First-principles data

Calculations on PdPt5GeSi5 (space group Pm) with PBE yield a density of electronic states g(E) within roughly 0.4 eV on either side of the Fermi level of 0.202 states/eV per atom.
With optB88-vdW, we obtain for Ti2AlN3 (space group P63mc) (cell parameters taken from In2AlN3) a density of electronic states g(E) within roughly 0.4 eV on either side of the Fermi level of 0.606 states/eV per atom.
With PBEsol, we obtain for Fe7Pt8Ni (space group Cmmm) (external pressure of 4 GPa) a density of electronic states g(E) within roughly 0.4 eV on either side of the Fermi level of 0.879 states/eV per atom, a degree of spin polarisation around E_F of -29.76 % and a largest on-site spin moment of 2.870 μ_B.
With WC, we obtain for fct PtCo (remark: not the ground state) a density of electronic states g(E) within roughly 0.4 eV on either side of the Fermi level of 1.565 states/eV per atom and a largest on-site spin moment of 1.560 μ_B. In experiments on it, the ordered moment is 1.7 μB (for Co, on a powder).
Calculations on Ta5NbN6 (space group Pmm2) with revTPSS yield a density of electronic states g(E) within roughly 0.4 eV on either side of the Fermi level of 0.067 states/eV per atom.
Calculations on Cu2NiO4 (space group Imma) (-0.5% biaxial strain in the (001) plane) with PBE yield a density of electronic states g(E) within roughly 0.4 eV on either side of the Fermi level of 0.678 states/eV per atom, an energy relative to the unstrained structure of 0.194 meV/atom and a direction-averaged in-plane stress σ_ip (positive for tension) of -0.752 GPa.
With PBEsol, we obtain for Nd2CoO4 (space group Fmmm) (remark: not the ground state) a density of electronic states g(E) within roughly 0.4 eV on either side of the Fermi level of 1.763 states/eV per atom and a largest on-site spin moment of 2.931 μ_B.
Calculations on ReMoO6 (space group P21/m) (under +6.75% shear between [001] and [010]) with PBE yield a density of electronic states g(E) within roughly 0.4 eV on either side of the Fermi level of 0.180 states/eV per atom, an energy relative to the unstrained structure of 36.14 meV/atom and a shearing stress of 12.18 GPa.
Calculations on TaV3O8 (space group Cmmm) with PBE yield a density of electronic states g(E) within roughly 0.4 eV on either side of the Fermi level of 0.444 states/eV per atom, a degree of spin polarisation around E_F of 96.56 % and a largest on-site spin moment of 1.094 μ_B.
With PBEsol, we obtain for WMo2N3 (space group P63/mmc) a density of electronic states g(E) within roughly 0.4 eV on either side of the Fermi level of 0.453 states/eV per atom.
Calculations on CaLaAuSi3 (space group Amm2) ((001)-plane biaxial strain: -1.5%) with PBE (remark: doubtful) yield a density of electronic states g(E) within roughly 0.4 eV on either side of the Fermi level of 0.417 states/eV per atom.
With LDA, we obtain for Ag2CuAl (space group Cm) (Cm order with 100% unlike pairs) a density of electronic states g(E) within roughly 0.4 eV on either side of the Fermi level of 0.273 states/eV per atom.
Calculations on RuCo4Si10 (space group R-3m) (+1.5% uniaxial deformation along [0001]) with LDA yield a density of electronic states g(E) within roughly 0.4 eV on either side of the Fermi level of 0.367 states/eV per atom.
Calculations on Li2Cd5 (space group P4/mbm) with MS2 (remark: doubtful) yield a density of electronic states g(E) within roughly 0.4 eV on either side of the Fermi level of 0.314 states/eV per atom.
With PBE, we obtain for Mn2AuIn (space group P4/mmm) a density of electronic states g(E) within roughly 0.4 eV on either side of the Fermi level of 0.564 states/eV per atom and a largest on-site spin moment of 3.526 μ_B.
With LAK, we obtain for beta-BiPd a density of electronic states g(E) within roughly 0.4 eV on either side of the Fermi level of 0.443 states/eV per atom.
Calculations on LuMn4Al8 (space group I4/mmm) (+1.2% shear strain between [110] and [001]) with WC yield a density of electronic states g(E) within roughly 0.4 eV on either side of the Fermi level of 0.659 states/eV per atom.
With r²SCAN, we obtain for WFe2B3 (space group C2/m) a density of electronic states g(E) within roughly 0.4 eV on either side of the Fermi level of 0.454 states/eV per atom, a degree of spin polarisation around E_F of -23.90 % and a largest on-site spin moment of 2.186 μ_B.
Calculations on Si (space group Pm-3m) (started as Pm-3m) with rev-vdW-DF2 yield a density of electronic states g(E) within roughly 0.4 eV on either side of the Fermi level of 0.444 states/eV per atom.
Calculations on TiNbAl2 (space group P3m1) with SCAN yield a density of electronic states g(E) within roughly 0.4 eV on either side of the Fermi level of 0.793 states/eV per atom.
With WC, we obtain for Sb (space group P4/mmm) a density of electronic states g(E) within roughly 0.4 eV on either side of the Fermi level of 0.544 states/eV per atom.
With PBE, we obtain for Pb3HfNb2O9 (space group Cmmm) ((100)-plane biaxial strain: +1%) a density of electronic states g(E) within roughly 0.4 eV on either side of the Fermi level of 0.309 states/eV per atom.
Calculations on cementite-type Ni3C (+3.6% uniaxial deformation along [001]) with LDA (VWN) yield a density of electronic states g(E) within roughly 0.4 eV on either side of the Fermi level of 0.713 states/eV per atom.
With LDA, we obtain for Ge3Si5C4 (space group Pm) (at 10 GPa) a density of electronic states g(E) within roughly 0.4 eV on either side of the Fermi level of 0.168 states/eV per atom.